DFT results

PBE+D3 predicts that CuAu-ordered Ga₀.₅Al₀.₅N ((001) biaxial strain, ε = -0.5%) has a volume per atom of 11.0 Å³/atom.
MACE-MPA-0 (machine-learned potential) gives PtAl (R-3m) (remark: without LO-TO splitting) a highest optical phonon frequency at Γ of 255 1/cm.
PBEsol gives fluorite-type strontium bromide a calculated density of 4.200 g/cm3, an average nearest-neighbor distance of 3.167 angstrom, a unit-cell edge length a of 7.314 angstrom and an avg. NN distance at the Br site (4 neighbors) of 3.167 angstrom. Measurements on SrBr2 (P4/n) find a density of 4216 kg/m³ (297 K).
PET-OMAD-S (machine-learned potential) predicts that LuAuGe (#186) has an E_f of -0.79 eV/atom.
r2SCAN predicts that D022 VAl3 (I4/mmm) (at 6 GPa) has a unit-cell edge length a of 3.693 angstrom, a c lattice constant of 8.124 angstrom, a calculated density of 3.954 g/cm3, an average nearest-neighbor distance of 2.611 angstrom, a shortest Al–neighbor distance in the first coordination shell of 2.611 angstrom and a maximum first-shell Al–neighbour separation r_max of 2.745 angstrom. Experimentally, VAl3 (D0_22, I4/mmm) at ambient pressure has a = 3.78, c = 8.33 Å.
LDA predicts that CsNaS (#129) (under an applied pressure of 1.5 GPa) has a computed Eg^dir of 2.491 eV.
GW (G0W0@PBE) gives cubic boron nitride (ε_[001] = +1.2%, uniaxial) a computed energy gap of 5.91 eV. In experiments on unstrained BN (cubic, F-43m), the band gap is 6.4 eV.
PET-OMAD-S (machine-learned potential) predicts that rock salt tantalum carbide (remark: without LO-TO splitting) has a highest optical phonon frequency at Γ of 565 1/cm.
LDA predicts that RbLaSe₂ (#166) has a volume per atom of 31.9 Å³/atom. Experiment gives it a volume of 33.60 Å³/atom (153 K, diffraction).
GFN1-xTB (tight binding) predicts that ordered Ge₀.₂₅Si₀.₇₅ (#156) has a volume per atom of 22.6 Å³/atom.
PBE predicts that Cu3Bi2 (P-3m1) has a volume per atom of 20.9 Å³/atom.
r2SCAN gives HfRuNiSi₂ (#119) an in-plane ρ0 × λ (⊥ c) of 16.24 10⁻¹⁶ Ω m², a ρ0λ along c of 8.964 10⁻¹⁶ Ω m², a Poisson's ratio (Voigt–Reuss–Hill average) of 0.288, a polycrystalline P-wave velocity of 6.049 km s⁻¹, a vt (polycrystal) of 3.301 km s⁻¹ and a Debye temperature ΘD from the average sound velocity of 452.1 K.
r2SCAN gives Li (Im-3m) a B0 of 13 GPa. Experiment gives it a bulk modulus of 11.1 GPa (polycrystal, 295 K, ultrasonic pulse-echo).
PBEsol predicts that ZrMoGe₂ (#166) has an in-plane ρ0 × λ (⊥ c) of 13.03 10⁻¹⁶ Ω m² and a ρ0λ along c of 30.29 10⁻¹⁶ Ω m².
r2SCAN gives NaMg₂ (#63) a computed energy gap of 0.00 eV.
WC gives SiC (Imm2) a volume per atom of 11.3 Å³/atom. As measured, SiC (R3m) has a volume of 10.33 Å³/atom (diffraction).